monoclinic In2GaAlO6 (Cm), (001) biaxial strain, ε = +2% / HSE06@PBE / calculated smallest valence-to-conduction band gap at the same k-point 3.206 eV
HfTaC2 (P4/mmm) / r²SCAN / C13 133.1 GPa / C33 616.2 GPa / C44 201.2 GPa
CsCl-type CsI (Pm-3m) / LDA / calculated smallest valence-to-conduction band gap at the same k-point 3.832 eV; vs measured: band gap = 6.2 eV
graphite (C) (P63/mmc), +1% biaxial strain in the (0001) plane / GFN1-xTB (tight binding) / cell volume per atom 8.7 Å³ per atom; vs measured: unstrained C (P63/mmc): volume = 8.82 Å³/atom (diffraction)
4H-GaN, starting from the P63mc structure / PBEsol+D3(BJ) (remark: doubtful: it includes the strain energy of another functional's geometry) / ΔEf -0.34 eV atom⁻¹
hexagonal CaMgCuS3 (P-6) / GGA-PBEsol (remark: doubtful) / density of states N(E) averaged over approximately EF ± 0.4 eV 0.508 states/eV per atom
orthorhombic Sc4Fe2InAl (Pmmm), (010) biaxial strain, ε = +2.4% / GGA-PBE / density of states N(E) averaged over approximately EF ± 0.2 eV 0.404 states/eV per atom / total energy per atom referenced to zero strain 10.64 meV atom⁻¹ / average in-plane stress (σxx + σyy)/2 (tensile > 0) 3.837 GPa
monoclinic Zn3Sb2S2Cl8 (C2/m) / GGA-PBEsol / mean distance d_avg of the 7 nearest atoms from the Sb site 2.807 Å
CrMnPGe (Cm), -3% uniaxial strain along [100] / LDA (remark: doubtful) / magnetization M 0.00 μ_B/atom
forsterite (Mg2SiO4), uniaxial strain ∥ [100]: -3% / GGA-PBEsol / harmonic average of the effective mass of holes over crystal directions 1.984 m_0 / total energy per atom referenced to zero strain 5.307 meV atom⁻¹ / uniaxial stress (tension positive) -5.222 GPa
hexagonal CuInS2 (P6_3/mmc) / GGA-PBE / ΔEf -0.40 eV atom⁻¹; vs measured: CuInS2 (I-42d): formation enthalpy = -221.7 kJ/mol
trigonal GaAlSb2 (P3m1) / GGA-PBEsol / cell volume per atom 28.8 Å³ per atom
TiSnS3Se, isolated sheet, +3% in-plane biaxial strain / PET-OMat-S (machine-learned potential) / total energy per atom referenced to zero strain 14.28 meV atom⁻¹ / avg. in-plane σ2D (tension > 0) 1.779 N/m
monoclinic Ga3B3N5As (Cm), uniaxial strain ∥ [100]: +2.4% / GGA-PBE / calculated smallest valence-to-conduction band gap at the same k-point 0.255 eV
Ga5AlN6 (P3m1), -1.5% biaxial strain in the (0001) plane, other dimensions held / PBEsol+D3(BJ) / average electron effective mass 0.20 m_0
cubic Ti (Fm-3m), uniaxial strain ∥ [110]: +0.8% / GGA-PBE / density of states N(E) averaged over approximately EF ± 0.2 eV 1.735 states/eV per atom / ⟨vF⟩ 3.361 10⁵ m/s / total energy per atom referenced to zero strain 0.251 meV atom⁻¹ / uniaxial stress (tension positive) 0.868 GPa